r2SCAN run on CaMnP2 (Amm2) finished: density = 3.36 g/cm³, cohesive energy = 3.97 eV/atom
DD-r2SCANH with spin-orbit coupling run on tetragonal Cs2NbOF5 (I4mm, No. 107) finished: theoretical band gap = 9.26 eV
r2SCAN run on hexagonal Sc3B5C (P-62m, No. 189) finished: density = 3.84 g/cm³, energy above competing phases = -3 meV/atom, cohesive energy = 6.48 eV/atom, states at Fermi level = 0.26 per eV per atom
r2SCAN run on LuMn6Ge6 (P6/mmm) finished: net magnetic moment = 0.00 μB/atom
r2SCAN+rVV10 run on tetragonal K2UCl6 (I4/mmm, No. 139) (remark: the magnetic order is undecided) finished: net magnetic moment = 0.00 μB/atom
r2SCAN+rVV10 run on rhombohedral BiTeF (R-3m, No. 166) finished: formation energy = -1.25 eV/atom
r2SCAN+rVV10 run on monoclinic IrTeCl (P2/m, No. 10) finished: volume = 23.4 Å³/atom
r2SCANh run on Li2MoO4 (I-4) finished: theoretical band gap = 5.65 eV
r2SCAN run on hexagonal ZrBeP (P63/mmc, No. 194) finished: net magnetic moment = 0.00 μB/atom
r2SCAN run on cubic LaAuSn (F-43m, No. 216), no spin finished: formation energy = -0.95 eV/atom
r2SCAN+U run on tetragonal manganese dioxide (MnO2) (I41/amd, No. 141) finished: largest atomic moment = 2.54 μB, magnetisation = 0.00 T, lead of parallel spins over the best other order = -27 meV per magnetic atom; vs experimental value: MnO2 (rutile, P42/mnm): ordered moment = 2.34 μB (for Mn, neutron scattering)
r2SCANh run on trigonal Ba2EuNiTa2O9 (P-3m1, No. 164) finished: theoretical least direct gap = 1.50 eV, density = 8.31 g/cm³